First-principles data

hafnium tin sulfide (HfSnS₄) in P3m1, -2% biaxial strain in the (0001) plane / LDA / calculated band gap 0.74 eV
Cd6S3Te2Se in P31m / revPBE+D3 / volume 28.1 Å³/atom
BeZnS2 in P3m1, +3% biaxial strain in the (0001) plane, other dimensions held / GW (G₀W₀@PBE) / calculated smallest direct gap 4.250 eV
yttrium aluminum germanide (YAlGe) in Cmcm / PBE / formation energy -0.67 eV/atom
AgLiNb2O6 in R3, on the lattice of NaLiNb2O6 / PBEsol / mean distance to the nearest neighbour 1.957 Å / mean distance from the Ag site to its 6 nearest neighbours 2.490 Å
potassium nickel arsenide (K₂NiAs₂) in Cmcm / PET-OMat-S (machine-learned potential) / formation energy -0.39 eV/atom
hafnium tungsten nitride (HfWN₂) in P3m1 / rSCAN / calculated band gap 0.00 eV
B₂NAs in P4̄m2, +0.5% biaxial strain in the (110) plane / r2SCAN (remark: without LO-TO splitting) / highest zone-center phonon 856 cm-1
Hf₂GeO₆ in P3̄m1, on the lattice of Hf2SnO6 / PBE / calculated smallest direct gap 2.118 eV
Ga₃PAs₂ in Cc / LDA / calculated band gap 0.88 eV
YSi₂TaO₈ in I4̄m2, +1.5% shear strain between [001] and [110] / PBEsol / mean distance to the nearest neighbour 1.720 Å / shortest distance from Si to its first shell of neighbours 1.627 Å / longest distance from Si to its first shell of neighbours 1.646 Å
SrAl4 in I4/mmm, +3% uniaxial strain along [001] / PBE+D3(BJ) / energy relative to the unstrained cell 6.629 meV/atom / uniaxial stress, positive in tension 3.029 GPa
Bi2IrAlO6 in P4/mmm / r2SCAN / volume 11.6 Å³/atom
SbB₃N₄ in Pm, on the lattice of AlB3N4 / rev-vdW-DF2 / density of states within about 0.2 eV of the Fermi level 0.091 states/eV per atom
Zn₃TeO₆ in R3 / PBE / electron effective mass 0.22 m_e
rocksalt BaSe / PET-MAD-S 1.6+D3(BJ) (machine-learned potential) (remark: without LO-TO splitting) / highest zone-center phonon 113 cm-1 [expt.: highest zone-centre phonon = 100 cm⁻¹ (infrared reflection TO mode)]
PbCaZr2O6 in P4/mmm / PBE (remark: doubtful) / hole mass (harmonic mean over directions) 1.605 m_e
tin lead silicide (SnPbSi) in P3m1 / PBEsol / volume 26.5 Å³/atom
intermetallic NbMnCo₃Cu₃ in P4̄m2 / SevenNet-l3i5 (machine-learned potential) / volume 12.2 Å³/atom
hcp Co in P6₃/mmc, at 10 GPa / r2SCAN / calculated band gap 0.00 eV [expt.: Co (P63/mmc) at ambient pressure: band gap = 0 eV (a metal, no gap)]
ordered In₀.₅Al₀.₅P₀.₅Sb₀.₅ in P4̄m2, -1% uniaxial strain along [100] / PBEsol / energy relative to the unstrained cell 0.720 meV/atom / uniaxial stress, positive in tension -0.845 GPa
potassium lithium gadolinium chloride (K₂LiGdCl₆) in Fm3̄m / PBE+U / largest spin moment on one atom 6.850 μB
manganese iron arsenide (MnFeAs) in P6̄2m / PET-OMat-S (machine-learned potential) / formation energy -0.20 eV/atom
scandium aluminum oxide (ScAlO₃) in R3̄ / r2SCAN / volume 10.0 Å³/atom [expt.: ScAlO3 (Pnma): volume = 9.30 Å³/atom (diffraction)]
SnHgSTe in R3m / PBE / volume 36.5 Å³/atom
Cs₂SiF₆ in Fm3̄m / PBEsol / formation energy -3.22 eV/atom [expt.: formation enthalpy = -2801 kJ/mol (298 K)]
ordered Mg₀.₂Zn₀.₈O in P3m1, +1% uniaxial strain along [1-100] / PBEsol / mean transverse strain -0.360 %
tetragonal BaTiO₃ / HSE06 / calculated band gap 3.31 eV [expt.: band gap = 3.3 eV (perovskite, approximate)]
ZrSi₃C₄ in P3m1 / PBE / volume 11.9 Å³/atom
nisbite (NiSb₂), +1.6% biaxial strain in the (010) plane / rev-vdW-DF2 / lowest optical phonon at the zone centre (negative if imaginary) 70.14 cm⁻¹
ZrTiH2 in Pmmm, -1% biaxial strain in the (010) plane / PBEsol / volume 11.1 Å³/atom
InGaSeTe in Fmmm / RPBE / formation energy -0.39 eV/atom